Calculated properties

crystal, symmetry, system, method, remark, result, lab value
B₂GeMn₅, I4/mcm, -, PET-OMat-S (machine-learned potential), -, bulk elastic modulus 175 GPa, -
Mo₈P₅, Pm, "As_P defect (site 3 of 5), 1 of 10 replaced", HSE06 hybrid DFT, doubtful: it includes the strain energy of another functional's geometry, ΔE_sub 1.3 eV, -
(111) Cs₂I₆Ta surface, Fm3̄m, 6.6 Å thick layer, r2SCAN meta-GGA, -, ⟨d_NN⟩ 3.055 Å; geometric slab thickness excluding atomic radii 3.256 Å; shortest interatomic distance 2.801 Å, -
AgGa₁₀La₂, C2/m, "neutral V_Ga defect (site 1 of 4), 26-atom host supercell", DFT (PBEsol), "doubtful: the k-mesh, or the interpolation on it, may be too coarse", density of states N(E) averaged over approximately E_F ± 0.4 eV 0.338 states/eV per atom, -
tetragonal strontium titanium trioxide, I4/mcm, "Rh_Sr defect, 1 of 8 replaced", PET-OMat-S (machine-learned potential), -, ΔE_sub 8.7 eV, -
Ge₄VW, P4/mmm, -, SevenNet-l3i5 (machine-learned potential), -, G_Hill 56.32 GPa; Young's modulus (Voigt–Reuss–Hill average) 148.7 GPa; elastic stiffness c11 206.5 GPa; elastic stiffness c12 165.4 GPa; elastic stiffness c13 74.89 GPa; elastic stiffness c33 208.9 GPa, -
tetragonal zircon bismuth vanadium tetraoxide, I4₁/amd, "P_O defect, 1 of 24 replaced", DFT (PBEsol), -, total spin moment per cell 1 μ_B; largest atomic spin magnetic moment 0.384 μ_B, -
(101̄1) Au₄Zn surface, R3̄m, 7.5 Å thick layer, HISS, doubtful: it includes the strain energy of another functional's geometry, specific surface energy 0.9 J/m², -
Ag₄S₂SiSnTe₄, Cm, -, r2SCAN meta-GGA, -, median optical transition energy 3.214 eV; enthalpy of mixing ΔH_mix from the Cmc21 end members Ag₂SnSTe₂ and Ag₂SiSTe₂ -4.880 meV atom⁻¹, -
Ag₂BiO₃, Pnn2, "P_O defect (site 1 of 3), 1 of 12 replaced", r2SCAN+D3(BJ)-ATM, -, ΔE_sub 2.5 eV, -
platinum dinitride, -, "(001)-cut slab, ca. 12 Å thick, outermost nitrogen exchanged for arsenic", DFT (PBEsol), -, ionization potential 4.5 eV, -
RbSb, P212121, "(001) surface, 12.7 Å film", DFT (PBEsol), -, specific surface energy 0.2 J/m², -
zircon lutetium vanadate, -, -, DD-RSH-CAM, -, calculated width of the largest electronic gap close to E_F 6.083 eV; calculated E_gap (HOMO-LUMO) 6.083 eV, "optical gap = 3.76 eV (at an unstated temperature, by optical absorption, on a single crystal)"
BaCaZnAs2, Cmc21, -, PET-MAD-S 1.6 (machine-learned potential), -, lowest ω_opt(Γ) (< 0 if imaginary) 64.53 cm-1, -
barium pyroselenite, C2/c, "free-standing 2D crystal, 1 ML", DFT-LDA, -, ionization potential 6.6 eV, -
ordered Mg₀.₂₅Zn₀.₇₅O, Pm, "N_O defect (site 4 of 4), 25% N doping", DFT-LDA, -, calculated width of the largest electronic gap close to E_F 1.056 eV; calculated E_gap (HOMO-LUMO) 0.000 eV, "Mg0.25Zn0.75O (alloy, wurtzite, P63mc): band gap = 3.8 eV (film, 300 K, optical absorption)"